## TiNi2Si6 in P-3m1, -2% biaxial strain in the (0001) plane
MACE-MPA-0 (machine-learned potential) results
volume per atom: 14 Å3/atom

## K5H4Cl in R-3m, no. 166
DFT-r2SCAN results
volume per atom: 24 Å3/atom

## H6VO3F3 in R3m, at 3 GPa
DFT-PBEsol results
volume per atom: 8 Å3/atom

## calcium platinum nitride CaPtN in P42/mmc, no. 131
DFT-r2SCAN results
volume per atom: 17 Å3/atom

## barium osmium oxide Ba2Os3O8 in C2/m, no. 12
DFT-PBEsol results
volume per atom: 15 Å3/atom

## half-Heusler YNiBi in F-43m, +2% biaxial strain in the (001) plane
WC results
volume per atom: 22 Å3/atom

## tetragonal YOF
PBEsol+U results
volume per atom: 13 Å3/atom
experiment: YOF (R-3m): volume 13.10 Å³/atom (diffraction)

## paramontroseite VO2
MACE-MPA-0 (machine-learned potential) results
remark: doubtful: it relaxed to a cell whose proportions differ from the given one's by over 8%
volume per atom: 11 Å3/atom
experiment: volume 11.21 Å³/atom (diffraction)

## Cd4SSe2Te in P-4m2, no. 115
DFT-PBEsol results
volume per atom: 29 Å3/atom

## chalcopyrite MgGeAs2, pressurized to 1 GPa
WC results
volume per atom: 25 Å3/atom

## Mg2Ni3Si Laves phase, -2% strain applied along the [0001] axis
DFT-PBEsol results
volume per atom: 13 Å3/atom

## intermetallic Ag9Pt in Pmmm, no. 47
GFN1-xTB (tight binding) results
volume per atom: 19 Å3/atom

## 10H-SiC in P3m1, no. 156
DFT-PBEsol results
volume per atom: 10 Å3/atom
experiment: volume 10.34 Å³/atom (diffraction)

## vanadium telluride VTe2 in P-6m2, no. 187
r²SCAN+rVV10 results
volume per atom: 27 Å3/atom
experiment: VTe2 (C2/m): volume 24.47 Å³/atom (diffraction)

## Th4N2Sb2SO in C222, no. 21
DFT-PBEsol results
volume per atom: 22 Å3/atom

## LiBGeO4 in I-4, no. 82, biaxially strained by +0.5% in the (110) plane
PET-MAD-S 1.6 (machine-learned potential) results
volume per atom: 10 Å3/atom
experiment: unstrained LiBGeO4 (I-4): volume 9.99 Å³/atom (diffraction)

## rubidium copper gold oxide Rb4CuAu3O8 in Cm, no. 8
DFT-HSE06 results
volume per atom: 22 Å3/atom

## HfSiO4 in F-43m, no. 216
SevenNet-l3i5 (machine-learned potential) results
volume per atom: 23 Å3/atom
experiment: HfSiO4 (I41/amd): volume 10.73 Å³/atom (diffraction)

## ordered Hg0.75Zn0.25S in P-43m, no. 215, P-43m ordered phase
PET-OMat-S (machine-learned potential) results
volume per atom: 25 Å3/atom

## C4H2N10O7 in Pc
PET-OMAD-S+D3(BJ) (machine-learned potential) results
volume per atom: 11 Å3/atom
experiment: volume 10.80 Å³/atom (173 K, diffraction)

## Hf2SnO in Fdd2
PET-OMat-S (machine-learned potential) results
volume per atom: 18 Å3/atom

## davemaoite (CaSiO3) in Pm-3m, no. 221
AFQMC results
volume per atom: 9 Å3/atom
experiment: CaSiO3 (P-1): volume 13.36 Å³/atom (diffraction)

## hafnium indium gallium nitride Hf6InGaN in P3m1, no. 156
PET-OMat-S (machine-learned potential) results
volume per atom: 19 Å3/atom

## intermetallic CoNi3Pd2 in P3m1, no. 156
DFT-PBEsol results
volume per atom: 12 Å3/atom

## InAlB2P4 in P3m1, no. 156
PET-MAD-S 1.6 (machine-learned potential) results
volume per atom: 17 Å3/atom

## Ti2Pt2S6TeSe in P1, no. 1
r²SCAN+D3(BJ) results
volume per atom: 20 Å3/atom

## calcium lead molybdenum oxide CaPbMo2O8 in I-4, no. 82
DFT-HSE06 results
volume per atom: 14 Å3/atom

## Pd3P2O8 in P-1, no. 2
DFT-HSE06 results
volume per atom: 14 Å3/atom

## silver chloride Ag3Cl5 in C2/m, no. 12
PET-OMat-S (machine-learned potential) results
remark: doubtful: it relaxed to a cell whose proportions differ from the given one's by over 8%
volume per atom: 27 Å3/atom

## As2SO2 in C2, no. 5, biaxially strained by +4.5% in the (001) plane
PET-MAD-S 1.6+D3(BJ) (machine-learned potential) results
volume per atom: 21 Å3/atom

## AlB2-type CrB2
MACE-MPA-0 (machine-learned potential) results
volume per atom: 8 Å3/atom
experiment: volume 7.82 Å³/atom (diffraction)

## intermetallic Hf2NbTl in Cmcm, no. 63
DFT-r2SCAN results
volume per atom: 21 Å3/atom